Calculated properties

## Ba4Pd2CuAuP4 (space group Imm2, no. 44)
DFT-LDA results
V/N: 23.2 Å3/atom

## intermetallic MgScAg4 (space group F-43m, no. 216)
r²SCAN results
V/N: 19.2 Å3/atom

## Sn2PtS3Se3 (space group P3m1, no. 156)
HSE06+D3(BJ) results
V/N: 21.5 Å3/atom

## magnesium zinc sulfide MgZn2S3 (space group P3m1, no. 156), -0.5% (0001) biaxial strain
GGA-PBEsol results
V/N: 20.1 Å3/atom

## BaCuO2 (space group Cmcm)
GGA-PBEsol results
V/N: 15.8 Å3/atom

## ordered ScTe0.5S0.5 (space group P6_3/mmc, no. 194)
DFT-LDA results
V/N: 19.5 Å3/atom

## CoSn2 (space group Fm-3m)
GGA-PBEsol results
V/N: 19.1 Å3/atom
lab value: CoSn2 (I4/mcm): volume 18.42 Å³/atom (diffraction)

## Ca2La4CoNi3 (space group Cm), -2% biaxial strain in the (001) plane
HSE12s results
V/N: 26.4 Å3/atom